tetragonal Li2GeWO6 [P4/m, tetragonal] / PBE+U / atomic volume: 10.4 Å³ per atom
hexagonal ordered Si0.5Ge0.5 [P-6m2, hexagonal] / PBEsol / atomic volume: 21.4 Å³ per atom
MnSnS3 [R3] / PBE / atomic volume: 21.1 Å³ per atom
orthorhombic TiNiAl4 [Amm2, orthorhombic] / PET-OMat-S (machine-learned potential) / atomic volume: 14.7 Å³ per atom
Al4NPSb2 [R3m] / PBE / atomic volume: 22.4 Å³ per atom
Rh2O3(II)-type In2O3, -1.2% uniaxial strain along [001] / PBEsol / atomic volume: 12.3 Å³ per atom [measured: unstrained In2O3 (R-3c): volume 12.61 Å³/atom (diffraction)]
rhombohedral Al7Te10 [R32, rhombohedral] / PET-OMat-S (machine-learned potential) / atomic volume: 34.1 Å³ per atom
PbMg5Se6 [P3m1] / MACE-MPA-0 (machine-learned potential) / atomic volume: 29.1 Å³ per atom